DFT results

formula & space group & functional & remark & formation energy per atom [eV/atom] & experiment \\
\hline
barium monoaluminate & No. 88 & SevenNet-l3i5 (machine-learned potential) & - & -2.61 & BaAl2O4 (P63): formation enthalpy = -2324 kJ/mol (298 K, Kubaschewski's thermochemical tables) \\
AuLa2LiO2Te2 & No. 115 & SevenNet-0 (machine-learned potential) & - & -2.08 & - \\
gadolinium oxybromide & No. 129 & DFT-HSE06 & - & -2.14 & - \\
Rb4Br3I & Cmmm & DFT-PBEsol & - & -1.80 & - \\
LiRh2Ga & Fm-3m & DFT-HSE06 & - & -0.69 & - \\
LaNi2Si & Pmmn & DFT-PBEsol & - & -0.66 & - \\
Al7P2As3Bi2 & No. 160 & DFT-HSE06 & - & -0.40 & - \\
SnGeSe4 & No. 112 & PET-OMat-S (machine-learned potential) & - & -0.27 & - \\
CaPtSi2 & P63/mmc & DFT-HSE06 & doubtful: it includes the strain energy of another functional's geometry & -0.77 & - \\
Al2Ni3Ca & No. 191 & PET-OMat-S (machine-learned potential) & - & -0.49 & - \\
InSc2LaN & No. 123 & AM05 & - & -1.03 & - \\
WReSe2Te2 & No. 156 & DFT (LDA) & doubtful: it includes the strain energy of another functional's geometry & -0.12 & - \\
InScTe2 & No. 194 & DFT-HSE06 & - & -1.01 & - \\
InHgPSe & No. 160 & DFT (LDA) & - & -0.24 & - \\
Fe3Se4 & Fd-3m & DFT-r2SCAN & not the ground state; doubtful & -0.21 & Fe3Se4 (C2/m): formation enthalpy = -50.7 kcal/mol (298 K) \\
Si2SeS3 & No. 4 & MACE-MPA-0+D3(BJ) (machine-learned potential) & - & -0.67 & - \\
TaMgN2 & No. 123 & DFT-HSE06 & doubtful: it includes the strain energy of another functional's geometry & -1.14 & - \\
ZrHf3C2N2 & No. 187 & SG4 & - & -1.33 & - \\
Hg4SeSPo2 & No. 82 & LAK & - & 0.00 & - \\
Al2B4N3P3 & No. 21 & r2SCAN+D4 & doubtful: it includes the strain energy of another functional's geometry & -0.49 & - \\
SnZn2AuSr & No. 107 & LAK & doubtful: it includes the strain energy of another functional's geometry & -0.41 & - \\
Zr2CO & No. 123 & DFT-r2SCAN & - & -1.90 & - \\
Cd3BeTe4 & No. 38 & PET-OMat-S (machine-learned potential) & - & -0.39 & - \\
InCuCaBa & No. 160 & DFT-r2SCAN & - & -0.23 & - \\
Li2ScSb & No. 123 & rev-vdW-DF2 & doubtful: it includes the strain energy of another functional's geometry & -0.55 & - \\
TiTa2Ru3 & P4/mmm & DFT-r2SCAN & - & -0.52 & - \\
SnNi6Hf & No. 187 & MACE-MPA-0 (machine-learned potential) & - & -0.32 & - \\
SiZr2TiO8 & Cmm2 & DFT-r2SCAN & - & -3.29 & - \\
BiLi4K2As & No. 25 & DFT-r2SCAN & - & -0.65 & - \\
GaAl2PN2 & P3m1 & DFT-PBEsol & - & -0.63 & - \\
Al3BP4 & No. 186 & PET-OMat-S (machine-learned potential) & - & -0.45 & - \\
Ag4Rb2KCsTe4 & No. 107 & DFT-PBEsol & - & -0.59 & - \\